We ran r2SCAN on ordered Si₀.₈₇₅Ge₀.₁₂₅ (space group No. 215) and found that its maximum zone-centre vibrational frequency of the computational cell is 506.7 cm⁻¹ and its mixing enthalpy (reference states: Si and Ge, both in space group Fd-3m) is 6.407 meV per atom. We ran PBE+D3(BJ) on a neutral Te vacancy in MoSTe (space group P-3m1) (under -0.8% of biaxial strain in the (0001) plane (on the ordered crystal's own axes), 24-atom cell) and found that its mean outward relaxation of the nearest neighbours around the defect is -0.057 Å and its maximum change in position of a host atom is 0.085 Å. We ran PBEsol on the (110) surface of C (space group No. 227) (12.6 Å layer with hydrogen surface passivation) and found that its EA is 0.92 eV. When an In atom occupying a Zn lattice site in Zn₂GaAl₃O₈ (space group No. 166) (on 1 of 4 sublattice sites) is calculated with PW91 (remark: doubtful), the net spin magnetisation per cell is 0.107 Bohr magnetons and the maximum local spin moment is 0.020 Bohr magnetons. We ran AM05 on the (110) surface of VFe (space group Pm-3m) (8.0 Å film) and found that its near-Fermi-level density of states (DOS, window half-width ≈ 0.2 eV) is 1.025 states/eV per atom, its spin polarisation of the electronic states near the Fermi level is 21.96 % and its maximum local spin moment is 0.352 Bohr magnetons. We ran LDA on the (100) surface of YVAs4 (space group Pmn21) (7.1 Å film) and found that its average nearest-neighbor distance is 2.511 Å, its z_max − z_min of the slab's atomic positions is 6.151 Å and its minimum interatomic distance is 2.385 Å. When a Te atom occupying a S lattice site in V₅S₄ (space group No. 87) (on 1 of 12 sublattice sites) is calculated with r2SCAN, the length of lattice vector a is 9.005 Å, the cell length c is 3.202 Å, the average distance from the impurity site to the 6 nearest atoms is 2.641 Å and the change in average atomic volume is 2.778 %. Experiment gives HgSe (F-43m) an ionisation energy of 5.8 eV (photoelectric threshold). We ran PBE on the (11-20) surface of wurtzite HgSe (space group No. 186) (6.6 Å thick film) and found that its E_vac − E_VBM is 5.58 eV. We ran vdW-DF-C09 on a Bi atom occupying a S lattice site (site 6 of 8) in NbWMo₂S₈ (space group No. 1) (on 1 of 16 sublattice sites) (remark: doubtful: the average over energy may be far from the value at the Fermi level itself, and can even change the other way) and found that its near-Fermi-level density of states (DOS, window half-width ≈ 0.4 eV) is 0.247 states/eV per atom. We ran PBE on the (010) surface of ordered PbSe₀.₅Te₀.₅ (space group No. 26) (22.6 Å thick film) and found that its EA is 3.33 eV. When a sheet of InGaS2 is calculated with SCAN (remark: doubtful), the EA is 3.99 eV. When YB6 (space group Pm-3m) is calculated with optB88-vdW, the theoretical bandgap energy is 0.00 eV. We ran PBEsol on a neutral Zn-on-Hf antisite in C15 HfZn2 (space group Fd-3m) (24-atom cell, Zn-rich) and found that its ΔEf is -0.24 eV. When MgZr2O5 (space group Cmcm) is calculated with rigid-ion Morse (force field), the volume is 13.8 A^3/atom. Measurements on Mg0.5Zn0.5O (alloy, P63mc) find a band gap of 4.5 eV (film). When the (10-10) surface of ordered Mg₀.₅Zn₀.₅O (space group No. 166) (4.4 Å thick film) is calculated with PBE+D3, the theoretical minimum vertical band gap is 0.848 eV. We ran r2SCAN on the (11-20) surface of In2GaAs3 (space group P3m1) (4.2 Å film) (remark: doubtful: it includes the strain energy of another functional's geometry) and found that its surface energy is 0.47 J/m2. When a neutral In-on-S antisite (next to 3 Al) in a sheet of CdInAlS4 (28-atom cell) is calculated with PBE (remark: doubtful), the WF is 4.11 eV. When a Zn atom occupying a Pt lattice site in ZrPtSi (space group No. 62) (on 1 of 8 sublattice sites) is calculated with PET-OMat-S+D3(BJ) (machine-learned potential), the substitutional energy is 1.90 eV. When a sheet of VSeTe (space group P-3m1) (1 layer) is calculated with LDA, the near-Fermi-level density of states (DOS, window half-width ≈ 0.2 eV) is 0.409 states/eV per atom, the spin polarisation of the electronic states near the Fermi level is -14.85 % and the maximum local spin moment is 1.095 Bohr magnetons. When Rb₂O₆IBr (space group No. 160) is calculated with SevenNet-l3i5 (machine-learned potential), the C44 is 8.99 GPa, the maximum zone-centre vibrational frequency of the computational cell is 761.3 cm⁻¹, the mixing enthalpy with respect to R3m RbO₃Br and R3m RbO₃I is 7.509 meV per atom, the Voigt-Reuss-Hill Poisson ratio ν_VRH is 0.269, the polycrystalline longitudinal sound velocity is 2.752 km s⁻¹ and the transverse elastic wave velocity in the polycrystal is 1.546 km s⁻¹. When In2AsSb (space group P3m1) is calculated with PET-MAD-S 1.6 (machine-learned potential), the volume is 31.6 A^3/atom. We ran PBE on the (100) surface of LaNiSi (space group I41md) (8.4 Å film) and found that its near-Fermi-level density of states (DOS, window half-width ≈ 0.2 eV) is 0.848 states/eV per atom. We ran r2SCAN on a neutral Si vacancy (site 1 of 3) in open-framework Si (Si24) (vs. pure elements, 60 atoms/cell) (remark: doubtful: it includes the strain energy of another functional's geometry) and found that its ΔEf is 3.97 eV. When the (110) surface of MgAgAs-type ScAuSn (11.3 Å thick film) is calculated with PBE, the WF is 4.13 eV. When the (100) surface of B₃Sb₂As (space group No. 44) (7.2 Å thick film) is calculated with PBE0@PBE, the EA is 3.89 eV. When an atomically thin sheet of WMoSSe₃ (space group No. 8) (2L) is calculated with LDA (remark: doubtful), the EA is 4.45 eV. When a neutral vacancy on the O sublattice (next to 2 Ir) in WIrO₆ (space group No. 123) (vs. pure elements, 32 atoms/cell) is calculated with PBE, the ΔEf is 2.37 eV. We ran PET-OMAD-S (machine-learned potential) on YSc2AlGa2N6 (space group Pmm2) (remark: doubtful: the cell and its end members may not have kept one structure) and found that its mixing enthalpy with respect to Pmm2 YSc₃Ga₂N₆ and Pmm2 YAl₃Ga₂N₆ is 18.74 meV per atom. We ran LDA on Pt₂Ag₂MgPb (space group No. 44) and found that its theoretical density is 12.79 g cm⁻³, its average nearest-neighbor distance is 2.780 Å, its mean interatomic distance between lead and its 16 nearest neighbouring atoms is 3.179 Å and its mean interatomic distance between magnesium and its 16 nearest neighbouring atoms is 3.177 Å. As measured, CsI (Pm-3m) has a volume of 47.62 Å³/atom (diffraction). When B1 CsI is calculated with MACE-MPA-0 (machine-learned potential), the volume is 58.1 A^3/atom. When a neutral Ti-on-In antisite in Ti4InAlC2 (space group P-6m2) (under -1.5% of biaxial strain in the (0001) plane, 32-atom cell, from the pure elements) is calculated with PBEsol, the ΔEf is 1.04 eV. We ran PBEsol on Cu4Zn2HfTiSe8 (space group C2) and found that its mixing enthalpy with respect to I-4 Cu₂ZnHfSe₄ and I-4 Cu₂ZnTiSe₄ is 0.591 meV per atom.